Simulation summary

## WCo2Ni in #139
r²SCAN+rVV10 results
formation energy: 0.09 eV atom⁻¹

## MgLaIrGe2 in #119
DFT (r2SCAN) results
formation energy: -0.73 eV atom⁻¹

## Pt2Al3 in #164
hybrid DFT (HSE06) results
remark: doubtful: it includes the strain energy of another functional's geometry
formation energy: -1.17 eV atom⁻¹
experiment: formation enthalpy = -475 kJ/mol (quoted from the de Boer and Pretorius compilations)

## Cd4HgS4Se in Imm2
r²SCAN+SOC results
remark: doubtful: it includes the strain energy of another functional's geometry
formation energy: -0.70 eV atom⁻¹

## Rb4ZnP2 in #166
DFT-PBEsol results
formation energy: -0.35 eV atom⁻¹

## AlGa7B16 in P6/mmm
PET-OMAD-S (machine-learned potential) results
formation energy: 0.34 eV atom⁻¹

## Zr4RuRh in #123
DFT (LDA) results
remark: doubtful: it includes the strain energy of another functional's geometry
formation energy: -0.47 eV atom⁻¹

## CdSnGe2O6 in #15
hybrid DFT (HSE06) results
remark: doubtful: it includes the strain energy of another functional's geometry
formation energy: -1.47 eV atom⁻¹

## orthorhombic GeS in #62
PET-MAD-S 1.6 (machine-learned potential) results
remark: doubtful: it includes the strain energy of another functional's geometry
formation energy: -0.27 eV atom⁻¹
experiment: formation enthalpy = -69 kJ/mol (orthorhombic)

## MoNi2 in P6/mmm
DFT (r2SCAN) results
formation energy: -0.02 eV atom⁻¹

## Ti4Ta3NbTe4 in #107
r²SCAN+D3(BJ) results
formation energy: -0.51 eV atom⁻¹

## Nb8Ru in #139
DFT (r2SCAN) results
formation energy: -0.13 eV atom⁻¹

## HfV2SnS8 in Pm
DFT (r2SCAN) results
remark: doubtful: it includes the strain energy of another functional's geometry
formation energy: -1.04 eV atom⁻¹

## InGaSe3 in #9
PET-OMAD-S (machine-learned potential) results
formation energy: -0.52 eV atom⁻¹

## UWC2 in Pnma
DFT (r2SCAN) results
formation energy: -0.41 eV atom⁻¹

## PtAu15 in P-6m2
WC results
remark: doubtful: it includes the strain energy of another functional's geometry
formation energy: 0.02 eV atom⁻¹

## ordered WTe1.5S0.5 in #8
r²SCAN+rVV10 results
formation energy: -0.28 eV atom⁻¹

## RuPt3Cu2Al2 in Fmmm
DFT (r2SCAN) results
formation energy: -0.58 eV atom⁻¹

## Co2Al5 in #194
DFT (r2SCAN) results
formation energy: -0.42 eV atom⁻¹
experiment: formation enthalpy = -70 kcal/mol (hexagonal)

## Ag3VTe4 in #215
PET-OMAD-S (machine-learned potential) results
formation energy: -0.08 eV atom⁻¹

## Ti4Cu3Ag3 in #38
r²SCAN+D3(BJ)-ATM results
remark: not the ground state; doubtful: it includes the strain energy of another functional's geometry
formation energy: 0.06 eV atom⁻¹

## Hg4SeS3 in Cm
MACE-MPA-0 (machine-learned potential) results
formation energy: -0.15 eV atom⁻¹

## SrAg2GeS4 in #31
hybrid DFT (HSE06) results
formation energy: -0.83 eV atom⁻¹

## Mg2ScPd in #216
r²SCAN+rVV10 results
remark: doubtful: it includes the strain energy of another functional's geometry
formation energy: -0.40 eV atom⁻¹

## Ba7SrIr2S12 in #155
DFT-PBEsol results
formation energy: -1.64 eV atom⁻¹

## CoPtCu4 in #164
DFT-PBEsol results
formation energy: 0.04 eV atom⁻¹

## Ba2AlSiP in #11
DFT (LDA) results
remark: doubtful: it includes the strain energy of another functional's geometry
formation energy: -0.62 eV atom⁻¹

## CuGa2AsSe2 in #36
PBEsol+D3 results
remark: doubtful: it includes the strain energy of another functional's geometry
formation energy: -0.33 eV atom⁻¹

## V3RhPt4 in Amm2
MACE-MPA-0 (machine-learned potential) results
formation energy: -0.49 eV atom⁻¹

## Pt3Ag5 in #123
DFT-PBEsol results
formation energy: 0.01 eV atom⁻¹

## V2CAs2 in #166
DFT (LDA) results
remark: doubtful: it includes the strain energy of another functional's geometry
formation energy: -0.43 eV atom⁻¹

## Ba2SrS3 in #164
hybrid DFT (HSE06) results
formation energy: -2.31 eV atom⁻¹